{"compound": "Tm2Ni2O7", "space_group": "Fd-3m", "method": "r2SCAN+U", "average volume per atom [A^3/atom]": 10.4}
{"compound": "LiMnO4", "space_group": "Cmcm, orthorhombic", "method": "DFT-r2SCAN", "average volume per atom [A^3/atom]": 11.9, "experiment": "volume 12.27 Å³/atom (diffraction)"}
{"compound": "Ti47ReGe48", "space_group": "Pm", "method": "DFT-r2SCAN", "average volume per atom [A^3/atom]": 15.9}
{"compound": "La2Nb3Si4", "space_group": "Pnma", "method": "DFT-r2SCAN", "average volume per atom [A^3/atom]": 19.8}
{"compound": "GeNb2MoS6", "space_group": "P6322, hexagonal", "method": "DFT-r2SCAN", "average volume per atom [A^3/atom]": 19.3}
{"compound": "Lu15W8MoO48", "space_group": "P1, triclinic", "method": "DFT-r2SCAN", "average volume per atom [A^3/atom]": 11.9}
{"compound": "YAg4Sn3Te8", "space_group": "R-3m, rhombohedral", "method": "DFT-r2SCAN", "average volume per atom [A^3/atom]": 28.3}
{"compound": "InTa7Mo2N10", "space_group": "P-6m2, hexagonal", "method": "r2SCAN+rVV10", "average volume per atom [A^3/atom]": 11.0}
{"compound": "HfZrCN", "space_group": "R3m, rhombohedral", "method": "DFT-r2SCAN", "average volume per atom [A^3/atom]": 12.3}
{"compound": "MgTiS2", "space_group": "P63/mmc, hexagonal", "method": "DFT-r2SCAN", "average volume per atom [A^3/atom]": 16.3}
{"compound": "Sr4GeSi3O8(OH)8", "space_group": "P1, triclinic", "method": "DFT-r2SCAN", "average volume per atom [A^3/atom]": 11.0}
{"compound": "MnAs2", "space_group": "Pa-3, cubic", "method": "DFT-r2SCAN", "average volume per atom [A^3/atom]": 18.6}